DFT results

According to r2SCAN+SOC, TiTa2 [I4/mmm, No. 139] has a volume per atom of 17.7 Å3/atom. According to MACE-MPA-0 (machine-learned potential), Ba2Sr2PdAu3 [Pmm2] has a volume per atom of 32.0 Å3/atom. At the r2SCAN level, Zn2SiO4 [I-42m, No. 121] shows a volume per atom of 12.3 Å3/atom. Measurements on Zn2SiO4 (R-3) find a volume of 12.52 Å³/atom (diffraction). At the r2SCAN level, TiVNi2SiGe3 [C2/m, No. 12] shows a volume per atom of 13.3 Å3/atom. According to r2SCAN, Zn2Cd2STe3 [Cmm2, No. 35] has a volume per atom of 29.2 Å3/atom. At the PBEsol level, Ba3ScTi2O9 [P-3m1] shows a volume per atom of 13.1 Å3/atom. According to MS-PBEl, Hf3TaSiC [Aem2, No. 39] has a volume per atom of 15.8 Å3/atom. According to r2SCAN, Os3As2 [P-3m1, No. 164] has a volume per atom of 15.5 Å3/atom. According to r2SCAN, RhSn4 [P4/nbm, No. 125] has a volume per atom of 23.3 Å3/atom. At the MACE-MPA-0 (machine-learned potential) level, Sc2Ni2Si [C2/c] shows a volume per atom of 15.4 Å3/atom. According to r2SCAN, La8Te3S9 [C2, No. 5] has a volume per atom of 33.6 Å3/atom. According to HSE06, CsKIn2O2 [P1, No. 1] has a volume per atom of 26.2 Å3/atom. At the PBEsol level, Cs4BeAsP [R3m, No. 160] shows a volume per atom of 40.0 Å3/atom. According to PBEsol, In4GaP3Sb2 [Imm2, No. 44] has a volume per atom of 27.7 Å3/atom. At the r2SCAN level, BaMg2TeS2 [Immm, No. 71] shows a volume per atom of 26.4 Å3/atom. According to PBEsol, MgScAu2 [Fm-3m, No. 225] has a volume per atom of 18.0 Å3/atom. At the EAM (force field) level, Ta4Pt [P-1] shows a volume per atom of 17.8 Å3/atom. At the r2SCAN level, CaScCu2Ga2 [P-3m1] shows a volume per atom of 18.5 Å3/atom. At the PBEsol level, La2NiSn4 [Amm2, No. 38] shows a volume per atom of 25.3 Å3/atom. At the PBEsol level, Cs2Cd2Br5Cl [I4/mmm, No. 139] shows a volume per atom of 32.1 Å3/atom. According to HSE06, stannite CuZn2InS4 [I-42m, No. 121] has a volume per atom of 20.7 Å3/atom. According to r2SCAN, Cs2Tl3I5 [C2/m, No. 12] has a volume per atom of 50.4 Å3/atom. According to PET-OMAD-S (machine-learned potential), Pd6BBi2 [Fm-3m] has a volume per atom of 16.2 Å3/atom. According to r2SCAN, KReF6 [Fm-3m, No. 225] has a volume per atom of 23.1 Å3/atom. According to r2SCAN, Sr3Nb2O8 [R-3m, No. 166] has a volume per atom of 15.7 Å3/atom. At the PBEsol level, RuIr [I41/amd] shows a volume per atom of 13.7 Å3/atom. According to PBEsol, MgInAsSe [R3m, No. 160] has a volume per atom of 27.5 Å3/atom. According to Stillinger-Weber (force field), CdHg4SSe4 [I-4m2, No. 119] has a volume per atom of 27.4 Å3/atom. According to PBEsol, Mn8FeCoPt6 [Fmmm] (remark: not the ground state) has a volume per atom of 13.6 Å3/atom. According to EAM (force field), TaNi5PdAl [P4/mmm, No. 123] has a volume per atom of 12.9 Å3/atom. According to PBEsol, TiMnCoGe [F-43m, No. 216] has a volume per atom of 11.9 Å3/atom. At the PET-OMat-S (machine-learned potential) level, V2MnRu3 [P4/mmm, No. 123] (remark: not the ground state) shows a volume per atom of 13.7 Å3/atom.